First-principles data

compound  space group  system  experimental value  method  remark  result
Si3As4  P-43m  neutral Si interstitial, calculated in a cell of 56 atoms  -  r²SCAN  -  theoretical widest gap near the Fermi level 0.415 eV; theoretical gap between filled and empty levels 0.000 eV
ZrV2O7  Pa-3  Ga substituting for Zr, 1 in 4  undoped ZrV2O7 (Pa-3): optical gap = 2.05 eV (ceramic, 298 K, UV-vis absorption)  N12-SX  doubtful: the k-mesh, or the interpolation on it, may be too coarse  theoretical widest gap near the Fermi level 3.452 eV
HfTeSe4  -  Y substituting for Hf in a sheet, 16.7% Y  -  HSE  -  theoretical widest gap near the Fermi level 1.491 eV; theoretical gap between filled and empty levels 0.000 eV
ScAu3O6  P-1  Pt atom occupying an Au lattice site (site 1 of 3), site fraction 1/9  -  HSE  doubtful  theoretical widest gap near the Fermi level 1.501 eV
Cs4AuHCl2  P2/m  O atom occupying a Cl lattice site (site 1 of 2), site fraction 1/8  -  GGA-PBEsol  -  theoretical widest gap near the Fermi level 2.208 eV; theoretical gap between filled and empty levels 0.000 eV
Sr2ZrGeO6  Fm-3m  -  -  r2SCAN0  -  theoretical widest gap near the Fermi level 7.097 eV; theoretical gap between filled and empty levels 7.097 eV
Al3PAs2  I-4m2  -  -  HSE  -  theoretical widest gap near the Fermi level 2.126 eV; theoretical gap between filled and empty levels 2.126 eV
orthorhombic AgCNS  -  Bi atom occupying a S lattice site, site fraction 1/8  AgCNS (C2/c): band gap = 3.4 eV (powder, nanostructure, diffuse reflectance)  r²SCAN  -  theoretical widest gap near the Fermi level 1.729 eV; theoretical gap between filled and empty levels 0.000 eV
hilgardite-1A (Ca2H2B5O10Cl)  P1  neutral O vacancy (site 5 of 10), 40-atom cell  -  RS-DDH  -  theoretical widest gap near the Fermi level 7.187 eV; theoretical gap between filled and empty levels 7.187 eV
TeS  P1  Se atom occupying a S lattice site (site 3 of 3), site fraction 1/12  -  BLYP  -  theoretical widest gap near the Fermi level 0.661 eV; theoretical gap between filled and empty levels 0.661 eV
Cs3CoCl5  I4/mcm  -  -  GGA-PBEsol  doubtful  theoretical widest gap near the Fermi level 0.892 eV
Ag3PS4  Pmn2_1  -  optical gap = 2.43 eV (at room temperature, by diffuse reflectance)  HSE  -  theoretical widest gap near the Fermi level 2.207 eV; theoretical gap between filled and empty levels 2.207 eV
Cd4Hg3ZnS8  Pm  In atom occupying a Hg lattice site (site 3 of 3), 16.7% In doping  -  LDA  -  theoretical widest gap near the Fermi level 0.255 eV; theoretical gap between filled and empty levels 0.000 eV
PdSiS2Se  C2/m  As substituting for Se, 1 in 6  -  HSE03  -  theoretical widest gap near the Fermi level 0.857 eV; theoretical gap between filled and empty levels 0.857 eV; net spin moment of the cell 1 μB; largest spin moment on one atom 0.170 μB
Mg2CoWO6  R3  neutral O monovacancy (site 1 of 2), calculated in a cell of 40 atoms  -  HSE03  doubtful  theoretical widest gap near the Fermi level 1.183 eV; theoretical gap between filled and empty levels 1.183 eV; net spin moment of the cell 10 μB; largest spin moment on one atom 2.656 μB
HfTiO4  Pnc2  neutral O monovacancy (next to 1 Hf and 2 Ti), calculated in a cell of 24 atoms  HfTiO4 (orthorhombic, Pbcn): optical gap = 3.42 eV (film, annealed, indirect allowed transition, XPS Hf:Ti 0.38:0.62, optical absorption)  RS-DDH  -  theoretical widest gap near the Fermi level 3.195 eV; theoretical gap between filled and empty levels 1.640 eV